Simulation summary

Formula, Space group, Case, Functional, Remark, Result, measured
Ba2Sr8Mg, C2/m, -, DFT-PBEsol, -, Debye temperature from elastic constants 128.7 K, -
VPdNi4, F-43m, -, DFT-PBEsol, "doubtful: the average over energy may be far from the value at the Fermi level itself, and can even change the other way", density of states N(E) averaged over approximately E_F ± 0.4 eV 1.018 states/eV per atom, -
LaRu2Ge2(100) surface, I4/mmm, 8.5 Å slab, DFT-r2SCAN, -, specific surface energy 1.9 J/m^2, -
tetragonal platinum monosulfide, -, -, DFT-PBEsol, -, volume 18 Å³/atom, volume 18.36 Å³/atom (diffraction)
Hf3Zn3N, Fd-3m, -, BEEF-vdW, "doubtful: the average over energy may be far from the value at the Fermi level itself, and can even change the other way", density of states N(E) averaged over approximately E_F ± 0.4 eV 0.598 states/eV per atom, -
RhCoAl2, Fm-3m, "neutral Rh vacancy (V_Rh), cell size N_atoms = 32", DFT-PBEsol, -, density of states N(E) averaged over approximately E_F ± 0.4 eV 0.345 states/eV per atom, -
ordered In0.8Al0.2As0.6Sb0.4, R3m, -, PET-OMat-S (machine-learned potential), -, frequency of the lowest Γ-point optical mode (negative values denote imaginary frequencies) 26.30 cm^-1, -
BaLaAu2Sn2, P-3m1, -, r²SCAN+SOC, -, density of states N(E) averaged over approximately E_F ± 0.2 eV 0.580 states/eV per atom, -
NaFeS2O8, C2/m, "neutral Fe-on-S antisite (Fe_S), 36-atom cell, chemical potentials of the pure elements", DFT-r2SCAN, not the ground state; doubtful, defect formation enthalpy ΔH_f 3.2 eV, -
Ta2TiCr3P3, Amm2, -, DFT-r2SCAN, -, computed E_g 0.0 eV, -
Ag2In2GeSe6, Cc, "vanadium on the Ge site, 1/4 substitution", DFT-HSE06, -, substitutional energy -1.0 eV, -
ordered Mg0.25Cd0.5Zn0.25O, P3m1, "neutral Cd vacancy (V_Cd) (site 2 of 4), cell size N_atoms = 48", DFT (LDA), "doubtful: the moment doesn't fit the electron count, so bands are partly filled on this k-mesh", total magnetic moment per cell 1.396 μ_B; largest local magnetic moment (spin contribution) 0.325 μ_B, -
RbSr2TaO5(100) surface, Immm, 8.0 Å slab, DFT-PBEsol, -, specific surface energy 0.8 J/m^2, -
RhPt2Al3, -, "slab model of the (110) surface, thickness of about 8 Å, with substitution of the outermost Al by Cu", DFT-HSE06, -, computed E_g 0.0 eV, -
Zn2C2P3N, Cc, -, PET-OMAD-S (machine-learned potential), -, aggregate shear-wave velocity V_S 2.217 km/s; Debye temperature from elastic constants 272.0 K, -
V3Rh2, I4/mmm, "(101) surface, 8.6 Å film", HISS, -, WF 4.2 eV, -
ZrIn6, Fm-3m, "neutral H interstitial, 28-atom cell", WC, -, density of states N(E) averaged over approximately E_F ± 0.4 eV 0.526 states/eV per atom, -
ordered Sn0.5Si2.5Ge2C, P1, "neutral Ge vacancy (V_Ge) (site 2 of 4), cell size N_atoms = 24", DFT-PBEsol, -, density of states N(E) averaged over approximately E_F ± 0.4 eV 0.230 states/eV per atom, -
SrRh4Ga6, P-6m2, "neutral Sr self-interstitial (Sr_i), 33-atom cell, chemical potentials of the pure elements", DFT-PBEsol, doubtful, defect formation enthalpy ΔH_f 4.2 eV, -
Po2S3O, Pn-3m, -, DFT-PBEsol, doubtful: the cell and its end members may not have kept one structure, excess enthalpy over a mechanical mixture of Fm-3m PoO2 and Fm-3m PoS2 238.9 meV/atom, -
Pb2CdTe3, P-3m1, "(10-10) surface, 11.6 Å film", N12-SX, -, computed smallest valence-to-conduction band gap at the same k-point 1.283 eV, -
ordered Hf5Zn2Al0.5Ga0.5, Cmmm, -, PET-MAD-S 1.6 (machine-learned potential), -, bulk modulus 107 GPa, -
orthorhombic gadolinium chromite, -, -, DFT-r2SCAN, not the ground state, largest local magnetic moment (spin contribution) 6.930 μ_B, -
GeSi2, P2/m, "neutral Ge vacancy (V_Ge) (site 2 of 2), 48-atom simulation cell, Ge-rich chemical potentials", DFT-r2SCAN, -, defect formation enthalpy ΔH_f 3.9 eV, -